Computed values

When bulk PtSb2 (Pa-3) is measured, the smallest direct gap is 0.4 eV. At the DFT (PBE) level, the (001) surface of pyrite-type PtSb2 (space group Pa-3) (13.1 Å film) (remark: doubtful: the gap is so narrow that the bands may be crossed or inverted) shows a theoretical smallest direct gap of 0.164 eV.

According to RPBE, wolframite-type ScTaO$_{4}$ (remark: doubtful: it includes the strain energy of another functional's geometry) has a formation energy per atom of -3.10 eV atom⁻¹.

At the MACE-MPA-0 (machine-learned potential) level, orthorhombic ScTaGaAl(110) surface (space group Pmm2) (7.1 Å thick film) shows a surface energy per unit area of 1.42 J m-2.

At the DFT (PBE) level, monoclinic La$_{2}$NiSnO$_{6}$(010) surface (space group P2$_{1}$/c) (5.8 Å thick film) shows a mean NN distance of 2.080 Å, a z$_{max}$ − z$_{min}$ of the slab's atomic positions of 4.990 Å and a shortest interatomic distance of 1.972 Å.

At the PET-OMAD-S (machine-learned potential) level, the (110) surface of Pb2SSe (space group P4/mmm) (6.0 Å film) shows a surface energy per unit area of 0.17 J m-2.

When Mg0.25Zn0.75O (alloy, wurtzite, P63mc) is measured, the band gap is 3.8 eV (film, 300 K, optical absorption). According to HSEsol, monoclinic ordered Mg$_{0.25}$Zn$_{0.75}$O (space group Pm) has a theoretical largest E$_{g}$ near the Fermi energy of 2.776 eV and a theoretical highest occupied to lowest unoccupied eigenvalue gap of 2.776 eV.

At the MACE-MPA-0 (machine-learned potential) level, LiPbOI (space group C2/m) shows a V/N of 27.0 Å^3/atom.

According to r2SCAN meta-GGA, orthorhombic FeSb$_{2}$(010) surface (space group Pnnm) (6.4 Å thick film) (remark: doubtful) has an E$_{vac}$ − E$_{F}$ of 4.82 eV.

According to DFT (PBE), tetragonal ordered Sc$_{0.5}$In$_{0.5}$N (space group P4/mmm) has a theoretical band gap E$_{g}$ of 0.42 eV.

According to r2SCAN+rVV10, a sheet of MgPbO2 (space group P4mm) (2 layers) (remark: doubtful: the cell may not be fully relaxed) has an ionisation energy of 4.24 eV.

At the PET-OMat-S (machine-learned potential) level, the (010) surface of TiVO4 (space group Cmmm) (13.0 Å film) shows a surface energy per unit area of 0.43 J m-2.

At the r2SCAN meta-GGA level, the $\mathrm{Ni_{Au}}$ defect in rhombohedral LiAuF$_{6}$ (space group R$\bar{3}$) (on 1 of 4 sublattice sites) shows a net μ$_{spin}$ per cell of 1 Bohr magnetons and a highest spin moment of any atom of 0.434 Bohr magnetons.

At the DFT (PBEsol) level, the $\mathrm{Sn_{Hg}}^{0}$ defect in trigonal HgSnNP (space group P3m1) (36-atom simulation cell, with respect to the elemental phases) (remark: doubtful: it includes the strain energy of another functional's geometry) shows an E$_{f}$ of -1.01 eV.

Measurements on bulk ZrSiO4 (body-centred tetragonal, I41/amd) find a band gap of 6.5 eV (approximate). According to HSE06@PBE, tetragonal ZrSiO$_{4}$(110) surface (space group I4$_{1}$/amd) (9.4 Å thick film) has a theoretical band gap E$_{g}$ of 6.40 eV.

According to DFT (PBE), orthorhombic HfSi$_{2}$ (space group Fddd) has a D(E) averaged from about 0.4 eV below to about 0.4 eV above E$_{F}$ of 0.315 states/eV per atom.

At the DFT (PBEsol) level, the (110) surface of B2 HfCo (space group Pm-3m) (11.0 Å film) (remark: not the ground state) shows a net magnetic moment μ of 0.00 μB/atom.